Within r²SCAN-L, Fe2P-type GePt$_{2}$ is found to have an a-axis lattice constant of 6.795 Å and a c-axis lattice parameter of 3.569 Å. Experiment gives it a = 6.683, c = 3.527 Å (Fe2P type).
Within AM05, PdPb2 (I4/mcm) is found to have an a-axis lattice constant of 6.888 Å and a c-axis lattice parameter of 5.804 Å. When PdPb2 (I4/mcm) is measured, a = 6.859, c = 5.838 Å.
Within vdW-DF-cx, monoclinic ClKO$_{3}$ is found to have a volume of 17.5 Å³/atom. Experimentally, it has a volume of 17.05 Å³/atom (diffraction).
orthorhombic Ni$_{2}$Si (#62) was studied in LAK, where its volume equals 11.1 Å³/atom. In experiments on Ni2Si (Pnma), the volume is 10.92 Å³/atom (diffraction).
LaCuOSe (P4/nmm) was studied in PBE+D3, where its volume equals 17.6 Å³/atom. When LaCuOSe (P4/nmm) is measured, the volume is 18.19 Å³/atom (diffraction).
Within optB88-vdW, rhombohedral NiS is found to have a formation energy of -0.43 eV atom⁻¹. When it is measured, the formation enthalpy is -84.868 kJ/mol (millerite, 298.15 K).
Within HSE06+D3, cubic Br$_{4}$Ti is found to have a computed band-gap energy of 3.89 eV.
alpha-Zr (#194) was studied in RPBE, where its volume equals 24.0 Å³/atom. Measurements on it find a volume of 23.28 Å³/atom (diffraction).